First-principles data

With DFT (r2SCAN), we obtain for Ga₃AuCu₄Y₂ (P-4m2, no. 115) a cell volume per atom of 17.2 Å3/atom.
Calculations on CsCuFe2Cl8 (C2/m) with r²SCAN+U+rVV10 yield a cell volume per atom of 27.7 Å3/atom.
With DFT (r2SCAN), we obtain for NpF₄ (neptunium tetrafluoride) (C2/c, no. 15) a cell volume per atom of 15.3 Å3/atom.
Calculations on TbSmO₂Se (P3m1, no. 156) with DFT (r2SCAN) yield a cell volume per atom of 18.1 Å3/atom.
With DFT (r2SCAN), we obtain for FeCu₆GeSe₈ (F-43m, no. 216) a cell volume per atom of 20.9 Å3/atom.
Calculations on NaIBr₄ (C2/c, no. 15) with r²SCAN+rVV10 yield a cell volume per atom of 34.2 Å3/atom.
With r²SCAN+U, we obtain for V₃Tl₂KF₁₂ (R-3m, no. 166) a cell volume per atom of 15.8 Å3/atom.
Calculations on BeBa₂P₂ (Ibam, no. 72) with r²SCAN+rVV10 yield a cell volume per atom of 26.4 Å3/atom.
Calculations on Y3Ir2PtIn2Sn (Amm2) with DFT (r2SCAN) yield a cell volume per atom of 21.3 Å3/atom.
With r²SCAN+rVV10, we obtain for AgSeS5 (P-1) a cell volume per atom of 25.7 Å3/atom.
With DFT (r2SCAN), we obtain for RbNbO₃ (rubidium niobate) (P-1, no. 2) a cell volume per atom of 17.5 Å3/atom. In experiments on it, the volume is 17.27 Å³/atom (diffraction).
Calculations on Cu₂CmO₄ (I4₁/a, no. 88) with DFT (r2SCAN) yield a cell volume per atom of 11.4 Å3/atom.
Calculations on Ti2AuSi2 (P4/mbm) with DFT (r2SCAN) yield a cell volume per atom of 15.1 Å3/atom.
Calculations on AuCu₂Pt₈ (C2/m, no. 12) with DFT (r2SCAN) yield a cell volume per atom of 14.9 Å3/atom.
With DFT (r2SCAN), we obtain for Ta2NbRu (P4/mmm) a cell volume per atom of 16.8 Å3/atom.
With DFT (r2SCAN), we obtain for TaLi₅O₅ (C2/c, no. 15) a cell volume per atom of 10.3 Å3/atom.
With DFT (r2SCAN), we obtain for TiLiCsF₆ (Pbcn, no. 60) a cell volume per atom of 15.6 Å3/atom. In the lab, it shows a volume of 15.73 Å³/atom (295 K, diffraction).
With DFT (r2SCAN), we obtain for Sr2Pd2Au (Immm) a cell volume per atom of 24.1 Å3/atom.
Calculations on CrCuTl₂S₄ (Fddd, no. 70) with DFT (r2SCAN) yield a cell volume per atom of 24.2 Å3/atom.
With DFT (r2SCAN), we obtain for Ga₁₀Ba₃GeO₂₀ (C2/m, no. 12) a cell volume per atom of 13.3 Å3/atom.
With DFT (r2SCAN), we obtain for SnIn₂ZnBa (Imm2, no. 44) a cell volume per atom of 27.8 Å3/atom.
With DFT (r2SCAN), we obtain for Ta6Mn5Co (Immm) a cell volume per atom of 14.2 Å3/atom.
Calculations on Eu3CdO (Pm-3m) with r²SCAN+rVV10 yield a cell volume per atom of 25.0 Å3/atom.
With r²SCAN+U, we obtain for UBaK₂F₈ (I-4m2, no. 119) a cell volume per atom of 17.7 Å3/atom.
With DFT (r2SCAN), we obtain for ZnNi₂Hf (Fm-3m, no. 225) a cell volume per atom of 13.6 Å3/atom.
With DFT (r2SCAN), we obtain for Sn₃Rh₄Zr (I4/mmm, no. 139) a cell volume per atom of 17.0 Å3/atom.
Calculations on Al₄Pt₃IrY₂ (P-4m2, no. 115) with DFT (r2SCAN) yield a cell volume per atom of 18.1 Å3/atom.
With DFT (r2SCAN), we obtain for BaBeAsO₄F (Cc, no. 9) a cell volume per atom of 13.3 Å3/atom.
With DFT (r2SCAN), we obtain for GaPtTcTi (F-43m, no. 216) a cell volume per atom of 14.5 Å3/atom.
Calculations on Ga₂Cu₂Sr (P4/nmm, no. 129) with DFT (r2SCAN) yield a cell volume per atom of 18.8 Å3/atom.
Calculations on InAg₃ (C2/m, no. 12) with DFT (r2SCAN) yield a cell volume per atom of 18.4 Å3/atom. Experiment gives InAg3 (Pm-3m) a volume of 17.79 Å³/atom (diffraction).
With r²SCAN+U, we obtain for MnBa₂Ge₂O₇ (P-42₁m, no. 113) a cell volume per atom of 16.7 Å3/atom.